Sn6SiO8 in F-43m, +3.38% shear strain between [110] and [001]
functional: r2SCAN
remark: doubtful: the cells may differ in a second way, such as a distortion that only some of them made, so their differences needn't come from the stated change
long-wavelength refractive index (mean over directions): 2.222

Al3Ga3P4As2 in P3m1
functional: PBEsol
long-wavelength refractive index (mean over directions): 3.173

CaAlPO in P6_3mc
functional: PBEsol
long-wavelength refractive index (mean over directions): 2.470
birefringence (extraordinary less ordinary index): -0.379

Pb2AlTaO6 in Fm-3m
functional: PBEsol
long-wavelength refractive index (mean over directions): 2.566
birefringence (extraordinary less ordinary index): 0.000

SnHf2SiO8 in Immm
functional: PBEsol
long-wavelength refractive index (mean over directions): 2.115

half-Heusler ZrIrSb
functional: PBEsol
long-wavelength refractive index (mean over directions): 3.986
birefringence (extraordinary less ordinary index): 0.000

NaBiSeTe in R3m
functional: PBEsol
long-wavelength refractive index (mean over directions): 3.538

TiSi6C7 in R3m
functional: PBEsol
long-wavelength refractive index (mean over directions): 2.986

Ba2SeTe in R-3m
functional: PBEsol
long-wavelength refractive index (mean over directions): 2.438

Ca4GeTe5 in I4
functional: PBEsol
long-wavelength refractive index (mean over directions): 3.000

Zn2GaAl3O8 in R-3m
functional: PBEsol
long-wavelength refractive index (mean over directions): 1.915
birefringence (extraordinary less ordinary index): 0.030

RbNa2CuO2 in I4/mmm
functional: PBEsol
long-wavelength refractive index (mean over directions): 1.894
birefringence (extraordinary less ordinary index): 0.054

Ba3SSe2 in Immm
functional: PBEsol
long-wavelength refractive index (mean over directions): 2.311

Cd4S3Se in Pmm2
functional: PBEsol
remark: doubtful: two programs disagree under PBEsol
long-wavelength refractive index (mean over directions): 2.615
measured: CdSe0.25S0.75 (alloy, P63mc): refractive index = 2.32 (film, transmission)